DFT results

Within DFT-PBE, ordered RbCl₀.₈I₀.₂ in P4/mmm is found to have a volume of 39 Å³/atom.
Within DFT-PBEsol, SnSi₃C in C2/m is found to have a calculated band gap of 0.0 eV.
FeCoB₂ in P2₁/m (-3% biaxial strain in (100), no Poisson relaxation) was studied in DFT-PBEsol, where its magnetic moment per atom equals 0.2 μB per atom.
Si2GeO6 in C222 (+1.5% biaxial strain in the (100) plane) was studied in DFT-PBE, where its volume equals 15 Å³/atom.
Within DFT (r2SCAN), TaW₂CN₂ in Amm2 is found to have a DOS near E_F (about ±0.2 eV) of 0.318 states/eV per atom.
W₃Nb in Cmmm was studied in WC, where its calculated band gap equals 0.0 eV.
Within DFT-PBEsol, β-SrSi₂ is found to have a formation energy from the elements of -0.4 eV per atom. When it is measured, the formation enthalpy is -120.9 kJ/mol, or -0.4177 eV/atom (298 K, Knudsen effusion mass spectrometry and weight loss).
Within DFT-PBE, HfO2 in Pbca (+2.4% biaxial strain in the (001) plane, other dimensions held) (remark: doubtful) is found to have an E_strained − E_unstrained of 20.11 meV atom⁻¹.
Within PET-MAD-S 1.6 (machine-learned potential), NbP in I4₁md is found to have a volume of 16 Å³/atom.
Within PBE+D3(BJ), delta3-MoN is found to have a DOS near E_F (about ±0.4 eV) of 0.401 states/eV per atom.
Within DFT-PBEsol, Na₂SnSe₃ in P-1 is found to have a formation energy from the elements of -0.7 eV per atom.
KO3Br in R3m (+1.6% uniaxial strain along [1-100]) was studied in DFT-PBE (remark: doubtful), where its length of lattice vector c equals 8.737 Å. In the lab, unstrained KO3Br (R3m) shows a = 6.01, c = 8.162 Å (295 K, powder X-ray diffraction).